{"compound": "CsRbK₂Cd₄As₄", "space_group": "#12", "system": "under uniaxial strain of +2.4% in the [001] direction", "method": "MACE-MPA-0 (machine-learned potential)", "mean atomic volume [Å³ per atom]": 33.3}
{"compound": "Al-Ru-Ga compound AlRuGa", "space_group": "#47", "method": "LAK", "mean atomic volume [Å³ per atom]": 17.3}
{"compound": "magnesium yttrium arsenide (Mg₂YAs₂)", "space_group": "#164", "method": "PET-OMAD-S (machine-learned potential)", "mean atomic volume [Å³ per atom]": 21.9}
{"compound": "barium palladium gold phosphide (Ba₂PdAuP₂)", "space_group": "#187", "system": "pressure: 2 GPa", "method": "MACE-MPA-0 (machine-learned potential)", "mean atomic volume [Å³ per atom]": 24.5}
{"compound": "Ga5Al2P4As3", "space_group": "R3m", "method": "PET-OMAD-S (machine-learned potential)", "mean atomic volume [Å³ per atom]": 21.3}
{"compound": "Cd₄Zn₃S₆Se", "space_group": "#160", "system": "(0001) in-plane biaxial strain of +1%", "method": "r2SCAN", "mean atomic volume [Å³ per atom]": 23.5}
{"compound": "TiZrGe", "space_group": "P4/nmm", "method": "r2SCAN", "mean atomic volume [Å³ per atom]": 18.5}
{"compound": "potassium scandium fluoride (KSc₂F₇)", "space_group": "#65", "method": "LDA", "mean atomic volume [Å³ per atom]": 13.2}
{"compound": "Zr-Zn-Al compound Zr₂ZnAl₃", "space_group": "#166", "method": "AM05", "mean atomic volume [Å³ per atom]": 17.0}
{"compound": "Ta2MoSe4Te2", "space_group": "P3m1", "method": "rVV10", "mean atomic volume [Å³ per atom]": 24.7}
{"compound": "cubic BaF₂", "space_group": "#225", "system": "(110) in-plane biaxial strain of -0.8%", "experiment": "unstrained BaF2 (Fm-3m): volume = 19.86 Å³/atom (diffraction)", "method": "PET-OMat-S (machine-learned potential)", "mean atomic volume [Å³ per atom]": 20.5}
{"compound": "BiSeCl", "space_group": "#156", "method": "rVV10", "mean atomic volume [Å³ per atom]": 30.2}
{"compound": "titanium platinum tin silicide (Ti₄Pt₄Sn₃Si)", "space_group": "#25", "method": "PBEsol", "mean atomic volume [Å³ per atom]": 18.7}
{"compound": "Ta-V-Cu-Zn compound TaVCu₆Zn₄", "space_group": "#139", "method": "PBEsol", "mean atomic volume [Å³ per atom]": 12.6}
{"compound": "Nb2CuCS2", "space_group": "P3m1", "method": "PBEsol", "mean atomic volume [Å³ per atom]": 14.3}
{"compound": "platinum telluride (PtTe₂)", "space_group": "#164", "system": "under uniaxial strain of +1% in the [112̄0] direction", "experiment": "unstrained PtTe2 (P-3m1): volume = 24.43 Å³/atom (diffraction)", "method": "LDA", "mean atomic volume [Å³ per atom]": 24.2}